DFT results

Crystal & Symmetry & System & Theory & Remark & Volume [Å³/atom] & measured \\
\hline
trigonal LiMg & P$\bar{3}$m1, No. 164 & m/n superlattice, m = 2, n = 2 & DFT-PBEsol & doubtful & 21 & - \\
CdZnSeTe & R3m & - & DFT-PBE & - & 30 & - \\
cubic Sr & Fm$\bar{3}$m, No. 225 & - & PET-OMat-S (machine-learned potential) & - & 55 & volume 56.32 Å³/atom (diffraction) \\
TaTiRu2Rh2Co2 & Pmmm & 2 + 2 superlattice & DFT-PBE & - & 14 & - \\
monoclinic Sc$_2$TaVAl$_2$As$_2$ & Pm, No. 6 & m/n superlattice, m = 1, n = 1 & DFT-PBE & - & 17 & - \\
orthorhombic YNiCo & Imma, No. 74 & - & DFT-PBEsol & - & 15 & - \\
hcp Ti & - & - & DFT-PBEsol & - & 17 & volume 17.66 Å³/atom (diffraction) \\
tetragonal Ba$_2$TaSnO$_6$ & P4/mmm, No. 123 & m/n superlattice, m = 2, n = 2 & DFT-PBEsol & - & 14 & - \\
monoclinic CsKPtC$_2$ & P2/c, No. 13 & m/n superlattice, m = 2, n = 2 & DFT-r2SCAN & - & 27 & - \\
tetragonal AgCu$_2$In & P4/mmm, No. 123 & - & MACE-MPA-0 (machine-learned potential) & - & 16 & - \\
trigonal Pb$_4$MnFeSe$_4$Te$_2$ & P3m1, No. 156 & m/n superlattice, m = 1, n = 1 & PET-OMat-S (machine-learned potential) & - & 28 & - \\
L10 PdPt & P4/mmm & 1 + 1 superlattice & EAM (force field) & - & 15 & - \\
tetragonal AlZnFe$_2$Co$_4$ & P4/mmm, No. 123 & m/n superlattice, m = 1, n = 1 & SevenNet-0 (machine-learned potential) & - & 12 & - \\
tetragonal GeC$_3$ & P$\bar{4}$m2, No. 115 & - & PBEsol+D3 & - & 9 & - \\
BaNi2P2 & I4/mmm & - & DFT-PBE & - & 19 & - \\
rhombohedral PbCdSeS & R3m, No. 160 & - & DFT (LDA) & - & 23 & - \\
trigonal YScO$_3$ & P3m1, No. 156 & m/n superlattice, m = 1, n = 1 & PET-MAD-S 1.6 (machine-learned potential) & - & 12 & - \\
trigonal ordered HgSe$_{0.5}$Te$_{0.5}$ & P3m1, No. 156 & - & DFT-PBE & - & 34 & - \\
monoclinic ordered NbAs$_{0.5}$P$_{0.5}$ & Cm, No. 8 & - & SevenNet-0 (machine-learned potential) & - & 17 & - \\
tetragonal SrTiO$_3$ & P4mm, No. 99 & - & DFT-PBE & - & 12 & SrTiO3 (Pm-3m): volume 11.91 Å³/atom (diffraction) \\
rhombohedral HgZnSeTe & R3m, No. 160 & - & PET-OMat-S (machine-learned potential) & - & 30 & - \\
ScInAlGaO6 & R3 & 2 + 2 superlattice & MACE-MPA-0 (machine-learned potential) & - & 11 & - \\
hexagonal TiTaN$_2$ & P$\bar{6}$m2, No. 187 & - & PET-MAD-S 1.6 (machine-learned potential) & - & 10 & - \\
monoclinic NaAgAuAs & C2/m, No. 12 & m/n superlattice, m = 2, n = 2 & PET-OMAD-S (machine-learned potential) & doubtful: it relaxed to a cell whose proportions differ from the given one's by over 8% & 20 & - \\
trigonal In$_2$Al$_2$PNSb$_2$ & P3m1, No. 156 & m/n superlattice, m = 2, n = 2 & DFT-PBE & - & 25 & - \\
monoclinic CuAgPdSn & Pm, No. 6 & m/n superlattice, m = 1, n = 1 & PET-OMat-S (machine-learned potential) & - & 17 & - \\
Sn₂Pb₂SeSTe₂ & #6 & m/n superlattice, m = 2, n = 2 & MACE-MPA-0 (machine-learned potential) & - & 31 & - \\
KLaHfSnO6 & P4mm & 1 + 1 superlattice & MACE-MPA-0+D3(BJ) (machine-learned potential) & - & 14 & - \\
Ca2TeSe & P4/mmm & 1 + 1 superlattice & DFT-PBEsol & - & 28 & - \\
tetragonal BaSrTiSnO$_6$ & P4/mmm, No. 123 & m/n superlattice, m = 2, n = 2 & SevenNet-l3i5 (machine-learned potential) & - & 13 & - \\
rhombohedral CdZnSeS & R3m, No. 160 & - & Stillinger-Weber (force field) & - & 24 & - \\
monoclinic Cu$_2$TlInSe$_2$S$_2$ & C2, No. 5 & m/n superlattice, m = 1, n = 1 & DFT-PBE & - & 24 & - \\